DFT results

PBEsol predicts that ordered In₀.₄Al₀.₆P (R3m) ((101̄0) biaxial strain, ε = -1.5%) has a V/N of 22 Å3/atom.
HSE06+D3 gives ordered In₀.₂₅Ga₀.₇₅Te₀.₅Se₀.₅ (Cm) (under uniaxial strain of -3% in the [010] direction) a V/N of 29 Å3/atom.
HSE06+D3(BJ) predicts that C₆Cl₄O₂ (P2₁/c) (under 4.5 GPa) has a V/N of 14 Å3/atom. In experiments on C6Cl4O2 (P21/c) at ambient pressure, the volume is 17.01 Å³/atom (100 K, diffraction).
MACE-MPA-0 (machine-learned potential) predicts that intermetallic Au₇Ni₂In₂ (Immm) has a V/N of 18 Å3/atom.
LDA gives ordered In₀.₂₅Ga₀.₅Al₀.₂₅Sb (Ama2) a V/N of 29 Å3/atom.
LDA gives CuAuAgIn (I-4m2) (at 6 GPa) a V/N of 15 Å3/atom.
r²SCAN predicts that B₇N₂P₂As₃ (Cm) has a V/N of 11 Å3/atom.
HSE06 predicts that vanadium oxide (V₄O₉) (Pnma) (under uniaxial strain of +1% in the [010] direction) has a V/N of 12 Å3/atom. As measured, unstrained V4O9 (Pnma) has a volume of 11.76 Å³/atom (diffraction).
r²SCAN predicts that scandium titanium nitride (Sc₃Ti₅N₈) (R3̄m) has a V/N of 10 Å3/atom.
r2SCAN+D4 predicts that C₁₁H₁₃ClN₂O (P1̄) has a V/N of 9 Å3/atom. In the lab, it shows a volume of 9.93 Å³/atom (296 K, diffraction).
r²SCAN predicts that NbAs₂ (niobium diarsenide) (C2/m) (C2 starting geometry) has a V/N of 18 Å3/atom. Experimentally, NbAs2 (C2/m) has a volume of 18.01 Å³/atom (295 K, diffraction).
PET-OMat-S (machine-learned potential) gives scandium rhodium cobalt silicide (ScRhCoSi₂) (C2) (under uniaxial strain of +0.5% in the [100] direction) a V/N of 15 Å3/atom.
r²SCAN predicts that intermetallic Ru₅Rh (C2/m) has a V/N of 14 Å3/atom.
PBEsol gives ordered AgBr₀.₅I₀.₅ (P4/mmm) a V/N of 25 Å3/atom.
PBEsol gives BaSr2CaS4 (Cmmm) (-2% biaxial strain in the (001) plane) a V/N of 26 Å3/atom.
rVV10 predicts that CH3N3O2S (P-1) has a V/N of 11 Å3/atom. When it is measured, the volume is 11.45 Å³/atom (120 K, diffraction).